Calculated properties

Within DFT-PBE, Ca₆N₂BiSb [Fm-3m, #225] is found to have a polycrystalline longitudinal sound velocity of 5.317 km s⁻¹, a transverse wave speed c_T in a polycrystalline solid of 3.363 km s⁻¹ and a Debye characteristic temperature from elastic data of 384.8 K.

a GeSiN₂O(100) slab [P2₁, #4] (4.8 Å slab) was studied in PET-OMat-S (machine-learned potential), where its surface energy per unit area equals 1.61 J m⁻².

Experimentally, bulk SnSe (orthorhombic layered, Pnma) has a smallest direct gap of 1.06 eV (single crystal, 300 K, spectroscopic ellipsometry). a rock-salt tin selenide(001) slab (6.0 Å slab) was studied in DFT-HSE06, where its theoretical smallest direct gap equals 1.469 eV.

Within DFT-r2SCAN, a Sn₂CuCoNb₂(11-20) slab [P3m1, #156] (8.7 Å slab) is found to have a work function of 4.50 eV.

Within DFT-HSE06, the (110) surface of zinc-blende SiGe [F-43m] (7.9 Å film, hydrogen-capped) is found to have an electron affinity of 3.09 eV.

Within DFT-PBE, RuMoSr₂O₆ [I4/m, #87] (remark: without LO-TO splitting) is found to have a highest phonon wavenumber at q = 0 (without LO–TO splitting) of 707 cm⁻¹.

Ti₂Pb₂Ca₃SrO₁₂ [P-4, #81] was studied in MACE-MPA-0 (machine-learned potential), where its cell volume per atom equals 13.2 Å^3/atom.

Within DFT-PBE, a rutile germanium dioxide(001) slab [P4₂/mnm, #136] (5.8 Å slab) (remark: doubtful: it includes the strain energy of another functional's geometry) is found to have a surface energy per unit area of 1.08 J m⁻².

Within DFT-PBEsol, P substituting for S in WS2 [P63/mmc] (1 in 16) (remark: doubtful: it includes the strain energy of another functional's geometry) is found to have a ΔE_sub of 1.79 eV.

A neutral Cu antisite on the As site (CuAs) in CuEuAs [P6₃/mmc, #194] (24-atom supercell, referenced to the pure elements) was studied in MACE-MPA-0 (machine-learned potential), where its formation enthalpy equals 2.68 eV.

Fe on the Zn site (FeZn) (site 2 of 4) in Zn₂MgO₃ [P3m1, #156] (1 of 12 replaced) was studied in DFT-PBEsol, where its ΔE_sub equals 1.43 eV.

Within DFT (LDA), Re substituting for Nb in WNbSi4 [C2/m] (1 in 6) is found to have an average DOS within approximately ±0.4 eV of the Fermi level of 0.246 states/eV per atom.

The (11-20) surface of NbP [P-6m2] (9.9 Å film) was studied in DFT-PBEsol, where its average DOS within approximately ±0.2 eV of the Fermi level equals 0.549 states/eV per atom.

In the lab, CdTe (F-43m) shows a formation enthalpy of -0.51 eV/atom (298 K). Within revPBE+D3(BJ), wurtzite cadmium telluride (remark: doubtful: it includes the strain energy of another functional's geometry) is found to have a formation enthalpy of -0.39 eV per atom.

Within DFT-PBE, Pb2ZrNbO6 [P4/m] is found to have an average DOS within approximately ±0.4 eV of the Fermi level of 0.321 states/eV per atom.

When SnO2 (P42/mnm) is measured, a = 4.737, c = 3.186 Å (powder, Guinier X-ray diffraction). rutile tin dioxide [P4₂/mnm, #136] was studied in DFT-r2SCAN, where its lattice parameter a equals 4.760 Å and its length of lattice vector c equals 3.201 Å.